When BaUO4 (barium uranate) (space group Pbcm, No. 57) is calculated with r2SCAN, the volume is 16.2 Å3/atom.
When Pb2MgWO6 (lead magnesium tungstate) (space group Fm-3m, No. 225) is calculated with r2SCAN, the volume is 12.7 Å3/atom. In the lab, Pb2MgWO6 (Pnma) shows a volume of 12.90 Å³/atom (diffraction).
We ran r2SCAN+rVV10 on MgZnS2 (space group I-42d, No. 122) and found that its volume is 20.9 Å3/atom.
When NaLiGe4O9 (space group Pca21, No. 29) is calculated with HSE06, the volume is 11.7 Å3/atom. When NaLiGe4O9 (Pca21) is measured, the volume is 11.57 Å³/atom (diffraction).
When AgC4N3 (space group Ima2) is calculated with r2SCAN+rVV10, the volume is 14.8 Å3/atom.
When Zr4Pd2O (space group Fd-3m, No. 227) is calculated with r2SCAN, the volume is 17.4 Å3/atom. In the lab, it shows a volume of 17.24 Å³/atom (diffraction).
We ran r2SCAN+rVV10 on Mg3Cd2Se5 (space group I-4m2, No. 119) and found that its volume is 26.9 Å3/atom.
We ran r2SCAN+rVV10 on V5As3 (space group Pnma, No. 62) and found that its volume is 14.9 Å3/atom.
We ran r2SCAN+rVV10 on AgBi4Te7 (space group P-3m1, No. 164) and found that its volume is 33.0 Å3/atom.
We ran r2SCAN+rVV10 on KAs (space group P212121, No. 19) and found that its volume is 30.5 Å3/atom. Experiment gives it a volume of 34.11 Å³/atom (diffraction).
We ran r2SCAN on MgCd3S4 (space group Pmn21, No. 31) and found that its volume is 24.6 Å3/atom.
When elpasolite Rb2NaYF6 is calculated with r2SCAN, the volume is 17.2 Å3/atom. As measured, it has a volume of 17.59 Å³/atom (diffraction).